DFT results

## MnNiAl$_2$ intermetallic (space group P4/mmm)
r2SCAN results
total magnetic moment per atom: 0.67 μB/atom
expt.: Ni0.5Mn0.5Al (alloy, Pm-3m): saturation moment per atom = 0.385 μB (4 K, vibrating sample magnetometry)